DFT results

Crystal, Space group, Case, Theory, Result, measured
theta-Al2O3, -, (100) surface, the study of adsorption in HSE06+D4 (starting from r2SCAN's structures), adsorption energy of fluorine from HSE06 with the D4 dispersion correction 2.45 eV, -
Mn2SnO6, "Pbcn, #60", -, DFT (r2SCAN), net magnetization 0.00 μB per atom, -
Sn2GeSi, I-42d, -, DFT (r2SCAN), net magnetization 0.00 μB per atom, -
BaMg16Zn15Te32, P-42m, -, HSEsol, volume per atom 31.3 Å^3/atom, -
Cs3Li2GeAsP2, C222, -, hybrid DFT (HSE06), calculated band-gap energy 1.18 eV, -
BaCu4O4, "P4/nbm, #125", (100) surface, DFT (r2SCAN), r²SCAN adsorption energy of O 2.31 eV; ΔE_OOH* (r2SCAN) 3.56 eV; ΔE(O*) − ΔE(OOH*) computed with r2SCAN -1.25 eV, -
BiMgZnVO6, "P21/m, #11", -, DFT (r2SCAN), incompressibility 91 GPa, -
Tl4Al6SiO13, "I-4c2, #120", -, DFT (r2SCAN), ΔE_f -2.59 eV/atom, -
MnAu5In, "Cm, #8", -, DFT (r2SCAN), ΔE_f -0.20 eV/atom, -
zircon-type YVO4, -, "Vac_{O}^{0} defect, O-rich chemical potentials", r2SCAN+rVV10, formation energy 5.81 eV, -
Bi3SbTe6, "R-3m, #166", -, r2SCAN+D4, volume per atom 34.9 Å^3/atom, -
B6O, "R-3m, #166", -, DFT (r2SCAN), volume per atom 7.3 Å^3/atom, volume 7.37 Å³/atom (diffraction)
Ca3CuGa2P3S, "R3m, #160", -, DD-r2SCANH with spin-orbit coupling, DD-r²SCANH E_g(min. direct) − E_g(fundamental) 0.58 eV, -
Li2Ru4Ga2Al3, "I4/mmm, #139", -, r2SCAN+rVV10, volume per atom 13.8 Å^3/atom, -
Zr20Pd3Ge9, "P63/mcm, #193", -, DFT (r2SCAN), shear modulus of elasticity 60 GPa; elastic modulus 155 GPa, -
Ba4Ta6O13, "I4/mmm, #139", -, DFT (r2SCAN), area-weighted mean surface energy from the Wulff construction 0.76 J/m2; Wulff area fraction of the main facet family 61 %; flatness of the Wulff polyhedron 3.07; elongation of the Wulff polyhedron 1; ECS sphericity 0.72; ΔE_f (5 nm particle) -2.785 eV/atom, -
LiLa2CuO2Se2, "P4/nmm, #129", -, hybrid DFT (HSE06), calculated band-gap energy 2.73 eV, -
CdAlSbS, R3m, (01-18) surface, r2SCAN+rVV10, surface formation energy 0.68 J/m2, -
Zr4Pt5Sn4, "P-43m, #215", -, DFT (r2SCAN), density ρ 11.17 g cm⁻³; energy above the lowest-energy combination of other phases 145 meV atom⁻¹; cohesive energy of the solid 5.89 eV/atom; Fermi-level density of states 0.32 per eV per atom, -
SrHfO3, "Pnma, #62", -, hybrid DFT (HSE06), calculated band-gap energy 5.87 eV, "SrHfO3 (Pnma): band gap 6.1 eV (film, spectroscopic ellipsometry)"
MnFe2Al2, Cmmm, (100) surface, DFT (r2SCAN), work function φ 4.64 eV, -
SrNb2O4, Pmmn, -, DFT (r2SCAN), energy above the lowest-energy combination of other phases -26 meV atom⁻¹, -
Ga24TaB7N32, P1, -, hybrid DFT (HSE06), volume per atom 10.5 Å^3/atom, -
MnTaN, "P4/nmm, #129", -, DFT (r2SCAN), net magnetization 0.00 μB per atom, -
HfVSi, "Pnma, #62", -, "PBEsol, with faces that a learned potential relaxed and DFT didn't", "E_f (5 nm NP, from slabs relaxed by MLIP, not DFT) -0.428 eV/atom", -
Mg2HfTiN4, "P2/m, #10", "(111) surface, slab: large", the study of adsorption in HSE06 (starting from r2SCAN+rVV10's structures), E_ads of CO (HSE06) -0.74 eV, -
Ga3AlN4, "I-42m, #121", -, DFT (r2SCAN), net magnetization 0.00 μB per atom, -
PbZr2O6, "Pbca, #61", (100) surface, DFT (r2SCAN), energy of adsorption E_ad of H bound to an anion -1.66 eV, -
MgCd11Zn11BeO24, "P1, #1", -, B3LYP, calculated band-gap energy 2.08 eV, -
TiVSb4, "P2/m, #10", (101) surface, DFT (r2SCAN), work function φ 4.77 eV, -
YBi2O4Cl, "P4/mmm, #123", -, r2SCAN+U, incompressibility 77 GPa, -
LiMn6Si6, "P6/mmm, #191", -, DFT (r2SCAN), shear modulus of elasticity 107 GPa; elastic modulus 257 GPa, -